Calculated properties

scandium diboride, film with its surfaces parallel to the (11-20) planes, thickness ≈ 8 Å, Y substituted for the outermost Sc by DFT-PBEsol -> calculated band gap 0.00 eV
Zn3Ag5 intermetallic (Amm2) by vdW-DF-C09 -> calculated band gap 0.00 eV
yttrium tantalate (0 0 1) surface (P21), film thickness 10.8 Å by DFT-PBE -> calculated band gap 2.43 eV; vs experiment: YTaO4 (P2/c): optical gap 5.1 eV (at an unstated temperature, from absorption and luminescence, on a powder)
ilmenite-type magnesium metastannate (0001) surface (R-3), film thickness 18.8 Å by PBE+D3(BJ) -> calculated band gap 2.90 eV; vs experiment: MgSnO3 (phase not stated): optical gap 3.38 eV (film, direct allowed, spray-deposited from 1:1 Mg:Sn solution, annealed at 500 C, Tauc plot)
cobalt aluminide (0 0 1) surface (C2/m), film thickness 11.6 Å by DFT-PBEsol -> calculated band gap 0.00 eV; vs experiment: bulk CoAl (Pm-3m): band gap 0 eV (metallic, no gap)
aluminum nitride (10-10) surface, film thickness 13.5 Å by PBE0@PBE -> calculated band gap 4.65 eV; vs experiment: bulk AlN (wurtzite, P63mc): band gap 5.9 eV (300 K)
WSeTe (Pnma), nanosheet, 2 monolayers by HSE06@PBE -> calculated band gap 1.43 eV
rock-salt lead selenide (1 1 0) surface (Fm-3m), film thickness 10.8 Å by revPBE (remark: doubtful: so small a gap may close between the k-points) -> calculated band gap 0.04 eV; vs experiment: bulk PbSe (halite, Fm-3m): band gap 0.27 eV